C₇H₇IN₂O in P-1 by r²SCAN+D3(BJ) → volume 11 Å^3/atom
Ta₄VC₄ in I4/m by r²SCAN → theoretical Eg 0.0 eV
full-Heusler Co₂FeSi, +3.6% shear strain between [001] and [110] by LDA (remark: doubtful: the average over energy may be far from the value at the Fermi level itself, and can even change the other way) → N(E) within ~0.2 eV of EF 1.376 states/eV per atom
Si3C2Sn in P3m1, at 12 GPa by r²SCAN+SOC → volume 14 Å^3/atom
Ni3Au3Sn2 in Pm by PET-OMat-S (machine-learned potential) → volume 16 Å^3/atom
TlAgMnSnI6 in R3 by WC (remark: doubtful: it includes the strain energy of another functional's geometry) → formation enthalpy -0.5 eV per atom
NaAlTe₂ in I-42d by optPBE-vdW → formation enthalpy -0.7 eV per atom
niobium ditelluride in P6₃/mmc, +1% biaxial strain in the (0001) plane by HSE06+D3(BJ) → theoretical Eg 0.0 eV [expt.: unstrained NbTe2 (C2/m): band gap 0 eV (a metal, no gap)]
LaNiAl in C2/m, +1.12% shear strain between [010] and [100] by HSE → N(E) within ~0.2 eV of EF 0.377 states/eV per atom, strain energy per atom 0.433 meV atom⁻¹, shearing stress 0.593 GPa
monoclinic benzene (C6H6) in P21/c, at 3 GPa by rVV10 → electron band mass 1.09 m_0
Ta₂W₂Ru in I4/mmm by r²SCAN → C33 439.3 GPa, C44 112.1 GPa, ν (Hill average) 0.329, longitudinal sound speed in the polycrystalline material 4.974 km/s, shear sound speed (polycrystalline) 2.511 km/s, Debye temperature from elastic wave velocities 331.1 K
Ni₆AlTe₂ in I4mm, +1.5% uniaxial strain along [001] by GGA-PBEsol → volume 14 Å^3/atom
β-oxygen, -2% biaxial strain in the (0001) plane by HSEsol → maximum local spin moment 0.830 μ_B
CsLuZnF6 in P312 by PET-MAD-S 1.6+D3(BJ) (machine-learned potential) → volume 19 Å^3/atom
La₁₂NiAuIn₄ in P-62m by optPBE-vdW → N(E) within ~0.4 eV of EF 1.309 states/eV per atom
anticotunnite magnesium germanide by TASK → N(E) within ~0.4 eV of EF 0.062 states/eV per atom
Sc₂Ga₄AlInO₁₂ in C2, +1% uniaxial strain along [100] by GGA-PBEsol → electron band mass 0.34 m_0
La₂HfRh₄Ge₃ in P-4m2 by r²SCAN → cell parameter a 4.203 angstrom, unit-cell parameter c 10.86 angstrom, D_calc 9.398 g/cm^3, mean nearest-neighbour (NN) spacing 2.670 angstrom, distance from hafnium to the closest atom in its first coordination shell 2.626 angstrom, longest Hf bond length in the first coordination shell 2.626 angstrom
PrRhNiPbSb in P4/nmm by PET-OMat-S (machine-learned potential) → bulk elastic modulus 96 GPa
Mg₂Pt₂ZnIn in P-4m2 by GGA-PBEsol → theoretical Eg 0.0 eV
CrSn12 in Im-3 by AM05 → volume 25 Å^3/atom
barium tetragermanate in P321, +1.6% biaxial strain in the (11-20) plane, other dimensions held by GGA-PBEsol → static dielectric constant κ 12
CoNi₃Cu₂ in P-3m1 by EAM (force field) → G_Hill 74.97 GPa, Young's modulus E in the Hill approximation 193.9 GPa, C11 282.5 GPa, C12 106.8 GPa, C13 81.90 GPa, C33 299.1 GPa
HfZrPt₂Pd₄ in P4/mmm by SCAN (remark: doubtful: the average over energy may be far from the value at the Fermi level itself, and can even change the other way) → N(E) within ~0.2 eV of EF 0.221 states/eV per atom